Calculated properties

According to optPBE-vdW, hexagonal close-packed titanium has an average DOS within approximately ±0.4 eV of the Fermi level of 1.357 states/eV per atom.

According to PBEsol, SrCa₂AgN in P4/mmm has an average DOS within approximately ±0.2 eV of the Fermi level of 0.566 states/eV per atom, a polycrystalline shear modulus in the Voigt-Reuss-Hill approximation of 28.35 GPa, a Young's modulus (Voigt–Reuss–Hill average) of 71.18 GPa, an elastic stiffness constant C11 of 100.5 GPa, an elastic stiffness constant C12 of 27.30 GPa and an elastic stiffness constant C13 of 24.67 GPa.

According to HSE06, YNi₃Cu₂ in P6/mmm (-0.75% (0001) biaxial strain) has a calculated VBM–CBM gap of 0.00 eV.

According to optB86b-vdW, WCoGe in P63mc (on the lattice of NbCoGe) has an average DOS within approximately ±0.2 eV of the Fermi level of 0.876 states/eV per atom.

At the r²SCAN level, ordered Zr₀.₅Ti₀.₅V₂ in F-43m shows an average DOS within approximately ±0.2 eV of the Fermi level of 2.159 states/eV per atom, a Drude plasma energy ħω_p averaged over directions of 3.870 eV and a ⟨ρλ⟩ (orientational average) of 7.079 10⁻¹⁶ Ω m².

At the PET-OMAD-S (machine-learned potential) level, strontium monoxide in P4₂/mnm shows a volume per atom of 22.0 Å3/atom. In the lab, SrO (Fm-3m) shows a volume of 17.18 Å³/atom (diffraction).

According to PBEsol, Cd₃S₂Te in Imm2 (remark: without LO-TO splitting) has a highest phonon wavenumber at q = 0 (without LO–TO splitting) of 280 cm^-1.

According to optB88-vdW, InBiO₂ in P6₃/mmc has an average DOS within approximately ±0.2 eV of the Fermi level of 0.145 states/eV per atom.